Formula	Space group	System	measured	Theory	Calculated band gap [eV]
SeSn	-	2D sheet, with the lattice vectors of GeSe	-	DFT (LDA)	0.85
MgZn3O4	I-42m	-	Mg0.25Zn0.75O (alloy, wurtzite, P63mc): band gap = 3.8 eV (film, 300 K, optical absorption)	HSE06@PBE	2.99
CeGeNi₄	Cmmm	-	-	optB86b-vdW	0.00
Hf₂N₄TiZr	Cm	(010) in-plane biaxial strain of +3%, no out-of-plane cell relaxation	-	DFT-PBEsol	0.00
Al4P2AsSb	Pmm2	+1.5% uniaxial strain along [001]	-	PBE0@PBE	1.66
NbWS4	Cm	-	-	LDA (VWN)	0.00
wurtzite GaN	P6₃mc	+1% axial strain in the [0001] direction	unstrained GaN (2H, P63mc): band gap = 3.44 eV (direct)	DFT-PBE	1.87
Al₆CoNiRu	P-3m1	biaxial ε∥ = -1%, (0001) plane	-	DFT-PBEsol	0.00